Computed values

epsilon-InSe (P-6m2), sheet, 1 layer
functional: PBEsol+D3
electron affinity (EA): 4.43 eV
measured: InSe (layered, R3m): electron affinity = 4.45 eV (few layers)

ordered InP0.5Sb0.5 (I-42d), (110) face, 8.8 Å thick film
functional: HSE06
electron affinity (EA): 3.66 eV

Ba2SrS3, (100) film, about 11 Å thick ({110} on the underlying cubic axes), with Pb for the outermost Ba
functional: HSE06
electron affinity (EA): 3.47 eV

ordered Sn0.75Ge0.25Se (P2/c), (010) face, 16.6 Å thick film
functional: rMS-RPBEl
electron affinity (EA): 3.87 eV

stishovite (SiO2) (P42/mnm), (101) surface, 9.0 Å film
functional: HSEsol
electron affinity (EA): 2.14 eV
measured: SiO2 (amorphous): electron affinity = 0.9 eV (300 K, approximate)

TiSn2S6, two-dimensional crystal
functional: r2SCAN
electron affinity (EA): 6.24 eV

Al6AsSb5 (C2), (100) face, 6.4 Å thick film
functional: HSE12
electron affinity (EA): 4.75 eV

Te2As2S (R-3m), two-dimensional crystal, 3 monolayers
functional: LDA
electron affinity (EA): 4.18 eV